Crystal & Space group & System & Method & Remark & Result & experiment \\
\hline
Cs$_{2}$AuGaCl$_{6}$ (cesium gold gallium chloride) & Fm-3m & - & DFT-PBEsol & - & density ρ 4.731 g/cc; mean nearest-neighbor separation 2.678 Å; a-axis length 10.15 Å; average distance from the Au site to its 6 nearest neighbors 2.656 Å & - \\
LuInTa$_{2}$O$_{8}$ (lutetium indium tantalum oxide) & P2 & +1.5% biaxial strain in the (001) plane & DFT-PBEsol & - & calculated lowest direct bandgap 3.636 eV & - \\
SnSiGe2 & Pm & - & PW91 & - & DOS within ~0.4 eV of E$_{F}$ 0.061 states/eV per atom & - \\
Hg4SeTe3 & P-4m2 & - & DFT-PBE & - & min. optical phonon freq. at Γ (imag. as negative) 13.69 1/cm & - \\
Sr2HfTiO6 & P4/mmm & P4/mmm order with 67% unlike pairs & DFT-PBE & doubtful: it includes the strain energy of another functional's geometry & ΔE vs. Fm-3m order 6.612 meV/atom & - \\
TiNb$_{3}$O$_{8}$ (titanium niobium oxide) & Immm & -2% biaxial strain in the (001) plane & CHGNet 0.3.0 (machine-learned potential) & - & energy relative to the unstrained structure 10.80 meV/atom; average of the two in-plane principal stresses (tension taken as positive) -8.424 GPa & - \\
ordered Ga$_{0.5}$In$_{0.5}$P$_{0.5}$As$_{0.5}$ & R3m & - & DFT-PBEsol & - & volume per atom 24.1 A^3/atom & - \\
CsLiSO & P3m1 & - & DFT-HSE06 & - & calculated energy band gap 1.94 eV & - \\
Ni-Bi compound Ni$_{3}$Bi$_{4}$ & C2/m & +3% biaxial strain in the (001) plane & DFT (LDA) & - & calculated energy band gap 0.00 eV & - \\
PtAs$_{2}$ (platinum arsenide) & Pa-3 & - & DFT-HSE06 & - & calculated lowest direct bandgap 1.336 eV & - \\
CuSnO$_{2}$ (copper tin oxide) & P4mm & -1.2% biaxial strain in the (001) plane & r2SCAN+D3(BJ) & doubtful & DOS within ~0.2 eV of E$_{F}$ 0.223 states/eV per atom & - \\
HS & F-43m & - & r2SCAN+rVV10 & - & volume per atom 10.5 A^3/atom & - \\
Zr4Hf3N7 & C2/m & +3% biaxial strain in the (001) plane & DFT-r2SCAN & - & a-axis length 14.47 Å; length of lattice vector b 3.313 Å; c 7.788 Å; density ρ 9.640 g/cc; mean nearest-neighbor separation 2.273 Å; shortest Hf–neighbor distance in the first coordination shell 2.250 Å & - \\
ScInGaAlO$_{6}$ & R3 & -3% biaxial strain in the (0001) plane & MACE-MPA-0 (machine-learned potential) & - & volume per atom 10.5 A^3/atom & - \\
KRbInLiCl$_{6}$ & F-43m & - & PET-OMat-S (machine-learned potential) & - & Voigt–Reuss–Hill shear modulus 10.73 GPa; Hill-averaged Young's modulus 27.65 GPa; elastic modulus C$_{11}$ 32.94 GPa; elastic modulus C$_{12}$ 16.17 GPa; elastic modulus C$_{44}$ 12.66 GPa; ν$_{VRH}$ 0.288 & - \\
NdS (neodymium sulfide) & Fm-3m & +2.4% uniaxial strain along [001] & DFT-PBEsol & - & calculated energy band gap 0.00 eV & unstrained NdS (NaCl type, Fm-3m): band gap = 0 eV (a metal, no gap) \\
ordered PbGe$_{0.25}$Sn$_{0.75}$ & Cm & - & DFT-PBEsol & - & average distance from the Pb site to its 4 nearest neighbors 2.912 Å & - \\
FeNiB (iron nickel boride) & Amm2 & +1.5% uniaxial strain along [001] & DFT-PBE & - & calculated energy band gap 0.00 eV & - \\
Li$_{3}$Fe$_{3}$PdO$_{8}$ (lithium iron palladium oxide) & R-3m & +0.8% biaxial strain in the (0001) plane & DFT-PBEsol & - & volume per atom 9.9 A^3/atom & - \\
ordered Na$_{0.8}$Li$_{0.2}$Br & I4/mmm & +0.5% uniaxial strain along [001] & DFT-PBE & - & energy relative to the unstrained structure 0.069 meV/atom; uniaxial stress (tension positive) 0.167 GPa & - \\
fluorite-type AuAl$_{2}$ & - & - & PET-MAD-S 1.6 (machine-learned potential) & - & volume per atom 18.3 A^3/atom & volume = 18.00 Å³/atom (diffraction) \\
ordered Ga$_{0.5}$Al$_{0.5}$P$_{0.25}$Sb$_{0.75}$ & Pm & +1.5% biaxial strain in the (001) plane & PBE+D3 & - & energy relative to the unstrained structure 4.249 meV/atom; average of the two in-plane principal stresses (tension taken as positive) 1.673 GPa & - \\
cubic Na$_{3}$SbSe$_{4}$ & - & - & DFT-PBE & - & volume per atom 26.9 A^3/atom & volume = 26.38 Å³/atom (diffraction) \\
Na$_{2}$HCl & R-3m & -0.5% biaxial strain in the (10-10) plane & PBEsol+D3(BJ) & - & volume per atom 17.2 A^3/atom & - \\